Q: What does LDA give for Cu2Zn3O5 [R3m] (same cell size and shape as Cd2Zn3O5)?
A: The calculated electronic band gap is 0.00 eV.

Q: What does TM give for ordered In0.5GaAl0.5O3 [R-3]?
A: The calculated electronic band gap is 2.81 eV.

Task: estimate the HSE06+D3(BJ) result for VSeCl [P21/m] (remark: doubtful: the cell isn't fully relaxed).
Answer: calculated electronic band gap 1.27 eV

Task: estimate the LDA result for Zr4CSb2P [P-3m1].
Answer: calculated electronic band gap 0.00 eV

Q: What does PBEsol+D3(BJ) give for Cs2RbZn3H9 [R-3m]?
A: The calculated electronic band gap is 0.00 eV.

Task: estimate the HSE result for Bi2Ga2AlSb5 [R3m] (same cell size and shape as In2Ga2AlSb5).
Answer: calculated electronic band gap 0.00 eV

Task: estimate the TPSSh result for Cu2CdSiS2Se2 [C2].
Answer: calculated electronic band gap 1.55 eV

Task: estimate the HSE result for ordered CdS0.4Se0.2Te0.4 [R3m].
Answer: calculated electronic band gap 0.85 eV

Q: What does HSE give for GaBP2 [P-4m2] (-1.6% uniaxial strain along [100])?
A: The calculated electronic band gap is 0.98 eV.

Measurements on unstrained GaTaO4 (P2/c) find a band gap of 4.61 eV (powder, diffuse reflectance).
Q: What does HSE give for wolframite-type GaTaO4 [P2/c] (-1% [100] uniaxial strain)?
A: The calculated electronic band gap is 5.14 eV.

Task: estimate the HSE12s result for TaNiSi4 [R-3m].
Answer: calculated electronic band gap 0.00 eV

Task: estimate the HSE result for Co4Al3Ge [Pmmm].
Answer: calculated electronic band gap 0.00 eV